Simulation summary

Compound & Symmetry & Method & Remark & ω_max(Γ) [cm⁻¹] & observed \\
\hline
ZnTe & - & vdW-DF2 & without LO-TO splitting & 148 & highest zone-centre phonon 177 cm⁻¹ (zinc blende, single crystal, 300 K, off-resonance Raman) \\
Rb2ZrF6 & P-3m1 & MS2 & without LO-TO splitting & 572 & - \\
α-KLuW2O8 & - & vdW-DF-cx & without LO-TO splitting & 919 & - \\
cubic SrF2 & - & vdW-DF-cx & without LO-TO splitting & 284 & highest zone-centre phonon 383 cm⁻¹ (fluorite, 300 K) \\